First-principles data

rhombohedral lanthanum aluminate (+1% biaxial strain in the (0001) plane) was studied in GGA-PBEsol (remark: without LO-TO splitting), where its maximum zone-center phonon frequency (no LO-TO splitting) equals 734 cm⁻¹.

alpha-B [R-3m] (-1.6% biaxial strain in the (10-10) plane) was studied in GGA-PBEsol (remark: without LO-TO splitting), where its maximum zone-center phonon frequency (no LO-TO splitting) equals 1230 cm⁻¹.

Within GGA-PBE, fluorite-type lanthanum dihydride (remark: without LO-TO splitting) is found to have a maximum zone-center phonon frequency (no LO-TO splitting) of 936 cm⁻¹.

Within PET-OMAD-S (machine-learned potential), α-zirconium [P6₃/mmc, #194] (at 1.5 GPa) (remark: without LO-TO splitting) is found to have a maximum zone-center phonon frequency (no LO-TO splitting) of 168 cm⁻¹.

Within GGA-PBEsol, diamond (carbon) (remark: without LO-TO splitting) is found to have a maximum zone-center phonon frequency (no LO-TO splitting) of 1306 cm⁻¹. Experiment gives C (Fd-3m) a highest zone-centre phonon of 1332 cm⁻¹ (diamond, single crystal, T2g, Raman).

Within rev-vdW-DF2, alpha-tantalum hemicarbide [P3̄m1, #164] (at 3 GPa) (remark: without LO-TO splitting) is found to have a maximum zone-center phonon frequency (no LO-TO splitting) of 662 cm⁻¹.

Heusler ScPd2Sn [Fm-3m] was studied in GGA-PBEsol (remark: without LO-TO splitting), where its maximum zone-center phonon frequency (no LO-TO splitting) equals 211 cm⁻¹.

3R-copper indium oxide was studied in GGA-PBEsol (remark: without LO-TO splitting), where its maximum zone-center phonon frequency (no LO-TO splitting) equals 656 cm⁻¹. Measurements on it find a highest zone-centre phonon of 678 cm⁻¹ (3-layer polytype, powder, Raman).

Within revPBE+D3(BJ), w-BN [P63mc] (remark: without LO-TO splitting) is found to have a maximum zone-center phonon frequency (no LO-TO splitting) of 1134 cm⁻¹. Experiment gives BN (hexagonal layered (h-BN), P63/mmc) a highest zone-centre phonon of 1365 cm⁻¹ (powder, Raman spectroscopy).

NaCl-type scandium monosulfide (at 4 GPa) was studied in r²SCAN (remark: without LO-TO splitting), where its maximum zone-center phonon frequency (no LO-TO splitting) equals 339 cm⁻¹.

Within PET-OMAD-S (machine-learned potential), ZrVC₂ [P4/mmm, #123] (remark: without LO-TO splitting) is found to have a maximum zone-center phonon frequency (no LO-TO splitting) of 721 cm⁻¹.

Nb₂VCN₂ [P6̄m2, #187] was studied in MACE-MPA-0 (machine-learned potential) (remark: without LO-TO splitting), where its maximum zone-center phonon frequency (no LO-TO splitting) equals 549 cm⁻¹.